## hexagonal Cu2Pd6Ge (P-62m)
MACE-MPA-0 (machine-learned potential) results
elastic tensor component C44: 52.86 GPa
VRH Poisson's ratio: 0.372
longitudinal acoustic velocity (polycrystalline average): 4.327 km/s
vt (polycrystal): 1.956 km/s
Debye temperature from elastic constants: 268.3 K

## rhombohedral Al3Ga2As2Sb3 (R3m)
PET-OMAD-S+D3(BJ) (machine-learned potential) results
elastic tensor component C44: 25.94 GPa
VRH Poisson's ratio: 0.292
empirically estimated Vickers hardness: 4.308 GPa
longitudinal acoustic velocity (polycrystalline average): 4.509 km/s
vt (polycrystal): 2.445 km/s
Debye temperature from elastic constants: 275.6 K

## Ti2CSb (R-3m)
SevenNet-l3i5 (machine-learned potential) results
elastic tensor component C44: 30.04 GPa
VRH Poisson's ratio: 0.352
longitudinal acoustic velocity (polycrystalline average): 5.439 km/s
vt (polycrystal): 2.602 km/s
Debye temperature from elastic constants: 352.7 K

## tetragonal IrRb4O4 (I4/m)
DFT (PBEsol) results
remark: not the ground state
elastic tensor component C44: 5.65 GPa
largest on-site spin moment: 1.285 μ_B
VRH Poisson's ratio: 0.323
longitudinal acoustic velocity (polycrystalline average): 2.705 km/s
vt (polycrystal): 1.383 km/s
Debye temperature from elastic constants: 168.2 K

## rhombohedral Pb2AlNaO6 (R3)
DFT (PBEsol) results
elastic tensor component C44: 61.82 GPa
VRH Poisson's ratio: 0.274
longitudinal acoustic velocity (polycrystalline average): 5.076 km/s
vt (polycrystal): 2.835 km/s
Debye temperature from elastic constants: 407.0 K

## rhombohedral Ti2ZrAl4O12 (R-3)
SevenNet-l3i5 (machine-learned potential) results
elastic tensor component C44: 113.4 GPa
maximum phonon frequency at Γ (simulation cell): 799.3 cm⁻¹
ΔH_mix relative to Al4Ti3O12 (R-3) and Al4Zr3O12 (R-3): -30.02 meV atom⁻¹
VRH Poisson's ratio: 0.287
longitudinal acoustic velocity (polycrystalline average): 9.132 km/s
vt (polycrystal): 4.994 km/s

## monoclinic Rh4Ru (C2/m)
SevenNet-0 (machine-learned potential) results
elastic tensor component C44: 48.01 GPa
VRH Poisson's ratio: 0.395
longitudinal acoustic velocity (polycrystalline average): 5.163 km/s
vt (polycrystal): 2.153 km/s
Debye temperature from elastic constants: 299.1 K
measured: Rh0.8Ru0.2 (alloy, Fm-3m): Debye temperature 454.7 K (calorimetric, from 1.4 to 4.2 K data, low-temperature specific heat)

## rhombohedral Zn4CdSeTe4 (R3m)
Stillinger-Weber (force field) results
elastic tensor component C44: 21.46 GPa
VRH Poisson's ratio: 0.320
longitudinal acoustic velocity (polycrystalline average): 3.820 km/s
vt (polycrystal): 1.965 km/s
Debye temperature from elastic constants: 215.3 K

## WRh8 (I4/mmm)
PET-OMAD-S (machine-learned potential) results
elastic tensor component C44: 205.8 GPa
VRH Poisson's ratio: 0.249
longitudinal acoustic velocity (polycrystalline average): 6.114 km/s
vt (polycrystal): 3.535 km/s
Debye temperature from elastic constants: 488.5 K

## BaLa2Se3 (P-3m1)
PET-MAD-S 1.6 (machine-learned potential) results
elastic tensor component C44: 44.50 GPa
VRH Poisson's ratio: 0.289
longitudinal acoustic velocity (polycrystalline average): 4.171 km/s
vt (polycrystal): 2.273 km/s
Debye temperature from elastic constants: 241.3 K

## rhombohedral In3Sc4N7 (R3)
MACE-MPA-0+D3(BJ) (machine-learned potential) results
elastic tensor component C44: 113.5 GPa
VRH Poisson's ratio: 0.239

## Fe3Al (Immm)
PET-OMat-S (machine-learned potential) results
elastic tensor component C44: 125.3 GPa
VRH Poisson's ratio: 0.337
longitudinal acoustic velocity (polycrystalline average): 5.303 km/s
vt (polycrystal): 2.631 km/s
Debye temperature from elastic constants: 386.8 K

## hexagonal GaNiPtSc (P6_3mc)
MACE-MPA-0 (machine-learned potential) results
elastic tensor component C44: 47.69 GPa
VRH Poisson's ratio: 0.332
longitudinal acoustic velocity (polycrystalline average): 4.474 km/s
vt (polycrystal): 2.245 km/s
Debye temperature from elastic constants: 296.8 K

## tetragonal TaCu2LiS4 (P-42m)
SevenNet-0 (machine-learned potential) results
elastic tensor component C44: 6.24 GPa
maximum phonon frequency at Γ (simulation cell): 423.0 cm⁻¹
VRH Poisson's ratio: 0.283
longitudinal acoustic velocity (polycrystalline average): 3.159 km/s
vt (polycrystal): 1.739 km/s
Debye temperature from elastic constants: 201.8 K

## trigonal SnMn2F6 (P-31m)
PET-OMat-S (machine-learned potential) results
elastic tensor component C44: 28.80 GPa
VRH Poisson's ratio: 0.343
longitudinal acoustic velocity (polycrystalline average): 4.700 km/s
vt (polycrystal): 2.301 km/s
Debye temperature from elastic constants: 307.3 K

## rhombohedral AlYCO (R-3m)
MACE-MPA-0 (machine-learned potential) results
elastic tensor component C44: 92.08 GPa
VRH Poisson's ratio: 0.258
longitudinal acoustic velocity (polycrystalline average): 7.920 km/s
vt (polycrystal): 4.525 km/s
Debye temperature from elastic constants: 627.5 K

## trigonal Zn2Hg2S3Te (P3m1)
DFT (PBEsol) results
elastic tensor component C44: 13.59 GPa
VRH Poisson's ratio: 0.368
longitudinal acoustic velocity (polycrystalline average): 3.517 km/s
vt (polycrystal): 1.607 km/s
Debye temperature from elastic constants: 186.6 K

## rhombohedral Fe6MgGe4 (R-3m)
MACE-MPA-0 (machine-learned potential) results
elastic tensor component C44: 28.76 GPa
VRH Poisson's ratio: 0.345
longitudinal acoustic velocity (polycrystalline average): 4.853 km/s
vt (polycrystal): 2.361 km/s
Debye temperature from elastic constants: 333.1 K

## tetragonal Ir8Mo (I4/mmm)
PET-MAD-S 1.6 (machine-learned potential) results
elastic tensor component C44: 217.0 GPa
VRH Poisson's ratio: 0.218
longitudinal acoustic velocity (polycrystalline average): 5.005 km/s
vt (polycrystal): 3.005 km/s
Debye temperature from elastic constants: 406.8 K

## tetragonal Nb4Ta3N7 (I4/mmm)
PET-OMAD-S (machine-learned potential) results
elastic tensor component C44: 94.09 GPa
VRH Poisson's ratio: 0.307

## trigonal La3P2S (P-3m1)
MACE-MPA-0 (machine-learned potential) results
elastic tensor component C44: 54.06 GPa
VRH Poisson's ratio: 0.251
longitudinal acoustic velocity (polycrystalline average): 5.033 km/s
vt (polycrystal): 2.902 km/s
Debye temperature from elastic constants: 319.7 K

## rhombohedral SrTiO3 (strontium titanium trioxide) (R3m)
hybrid DFT (HSE06) results
elastic tensor component C44: 45.11 GPa
VRH Poisson's ratio: 0.301
longitudinal acoustic velocity (polycrystalline average): 6.793 km/s
vt (polycrystal): 3.625 km/s
Debye temperature from elastic constants: 528.5 K
measured: SrTiO3 (Pm-3m): Poisson's ratio 0.24, Debye temperature 515 K (from heat capacity below 9 K, on a single crystal); SrTiO3 (perovskite, Pm-3m): longitudinal speed of sound 8.029 km/s (298 K, Hill average of single-crystal elastic constants, ultrasonic pulse), transverse speed of sound 4.77 km/s (isotropic aggregate value)

## rhombohedral V3Zr4N7 (R3m)
MACE-MPA-0 (machine-learned potential) results
elastic tensor component C44: 119.7 GPa
VRH Poisson's ratio: 0.302

## ZnIn2S4 (P-42m)
PET-OMat-S (machine-learned potential) results
elastic tensor component C44: 31.06 GPa
maximum phonon frequency at Γ (simulation cell): 313.2 cm⁻¹
VRH Poisson's ratio: 0.272
longitudinal acoustic velocity (polycrystalline average): 4.154 km/s
vt (polycrystal): 2.326 km/s
Debye temperature from elastic constants: 264.5 K

## trigonal Li2TiF6 (lithium hexafluorotitanate) (P-31m)
SevenNet-0 (machine-learned potential) results
elastic tensor component C44: 31.53 GPa
VRH Poisson's ratio: 0.263

## ScRhPtSn (I-4m2)
PET-MAD-S 1.6 (machine-learned potential) results
elastic tensor component C44: 65.83 GPa
VRH Poisson's ratio: 0.358
longitudinal acoustic velocity (polycrystalline average): 4.262 km/s
vt (polycrystal): 2.007 km/s
Debye temperature from elastic constants: 261.8 K

## tetragonal Ga2SiSe (I-42d)
PET-OMat-S (machine-learned potential) results
elastic tensor component C44: 43.63 GPa
VRH Poisson's ratio: 0.241
longitudinal acoustic velocity (polycrystalline average): 4.873 km/s
vt (polycrystal): 2.848 km/s
Debye temperature from elastic constants: 326.0 K

## tetragonal ScMg5Ca4 (P4/mmm)
MACE-MPA-0 (machine-learned potential) results
elastic tensor component C44: 27.57 GPa
VRH Poisson's ratio: 0.252
longitudinal acoustic velocity (polycrystalline average): 5.188 km/s
vt (polycrystal): 2.989 km/s
Debye temperature from elastic constants: 320.5 K

## rhombohedral Tc2NaKCl12 (R-3m)
PET-MAD-S 1.6 (machine-learned potential) results
elastic tensor component C44: 0.75 GPa
maximum phonon frequency at Γ (simulation cell): 376.0 cm⁻¹
VRH Poisson's ratio: 0.419
longitudinal acoustic velocity (polycrystalline average): 2.445 km/s
vt (polycrystal): 0.913 km/s
Debye temperature from elastic constants: 104.5 K

## tetragonal Li2Rb2SeTe (P4mm)
PET-OMat-S (machine-learned potential) results
elastic tensor component C44: 10.50 GPa
VRH Poisson's ratio: 0.239
longitudinal acoustic velocity (polycrystalline average): 3.121 km/s
vt (polycrystal): 1.827 km/s
Debye temperature from elastic constants: 193.9 K

## hexagonal In3RuY2 (P6_3/mmc)
PET-MAD-S 1.6 (machine-learned potential) results
elastic tensor component C44: 69.85 GPa
VRH Poisson's ratio: 0.253
longitudinal acoustic velocity (polycrystalline average): 4.415 km/s
vt (polycrystal): 2.538 km/s
Debye temperature from elastic constants: 298.1 K

## rhombohedral MnPbZnMgO6 (R3)
PET-OMat-S+D3(BJ) (machine-learned potential) results
elastic tensor component C44: 69.51 GPa
maximum phonon frequency at Γ (simulation cell): 596.9 cm⁻¹
ΔH_mix relative to Mg2PbMnO6 (R3) and Zn2PbMnO6 (R3): 6.849 meV atom⁻¹
VRH Poisson's ratio: 0.307
longitudinal acoustic velocity (polycrystalline average): 6.075 km/s
vt (polycrystal): 3.204 km/s